First-principles data

CuAu-I ordered Ga₀.₅In₀.₅As (P4̄m2, No. 115), +1% isotropic strain within the (001) plane by PBE -> cell volume per atom 26.9 A^3/atom
GeSi4C5 (Cm) by PBE -> ΔE_f -0.14 eV/atom
tetragonal Pt₅Rh₃ (I4/mmm, No. 139), +0.5% isotropic strain within the (001) plane by r2SCAN -> cell volume per atom 14.8 A^3/atom
tetragonal Pb₃S₂Se (I4/mmm, No. 139) by PBE -> a-axis length 4.302 angstrom, c 18.23 angstrom, theoretical density 7.528 g/cm3, mean NN distance 2.995 angstrom, shortest Se–neighbor distance in the first coordination shell 3.042 angstrom, longest Se–neighbour distance in the first coordination sphere 3.100 angstrom
RbCuTiN2 (P-4m2), +1.5% uniaxial strain along [001], other dimensions held by PBEsol (remark: doubtful) -> applied uniaxial stress (σ > 0 for tension) 1.846 GPa
orthorhombic TiSiO₄ (C222₁, No. 20), at the lattice parameters of GeSiO₄ by PBEsol -> mean NN distance 1.659 angstrom, average Ti-site bond length (4 nearest neighbors) 1.804 angstrom
tetragonal SrHfSb₂Te₂ (P4mm, No. 99) by PET-OMat-S (machine-learned potential) -> lowest Γ-point phonon frequency excluding acoustic modes (imaginary reported as negative) 44.89 cm-1
LaAu3SiAl (P2/m), -3% uniaxial strain along [100] by r2SCAN+D4 -> calculated band gap 0.00 eV
trigonal WNbS₂Se₂ (P3m1, No. 156) by PBE+D3(BJ) -> theoretical density 7.175 g/cm3, mean NN distance 2.478 angstrom, a-axis length 3.286 angstrom, c 12.34 angstrom, average Nb-site bond length (6 nearest neighbors) 2.514 angstrom
In2AlGaSSe3 (P3m1), +0.8% uniaxial strain along [1-100] by HSE06@PBE -> calculated minimum vertical band gap 1.257 eV
monoclinic Ti₂NbVN₄ (C2/m, No. 12), +0.8% isotropic strain within the (100) plane by PBE -> density of electronic states g(E) within roughly 0.2 eV on either side of the Fermi level 0.474 states/eV per atom
Hf2N2S (P63/mmc), -1.5% biaxial strain in the (0001) plane by PBEsol -> strain component in the direction normal to (0001) 1.164 %
tetragonal FeGa₃ (P4₂/mnm, No. 136) by PBEsol -> calculated band gap 0.36 eV
trigonal ordered Ge₀.₃₇₅Si₀.₆₂₅ (P3m1, No. 156) by GFN1-xTB (tight binding) -> cell volume per atom 22.8 A^3/atom
Ag5InSnSb (Pmm2), +3% biaxial strain in the (001) plane by PW91 -> cell volume per atom 21.4 A^3/atom
cristobalite-like BPO₄ by SevenNet-0 (machine-learned potential) -> cell volume per atom 11.0 A^3/atom [lab value: volume 10.38 Å³/atom (diffraction)]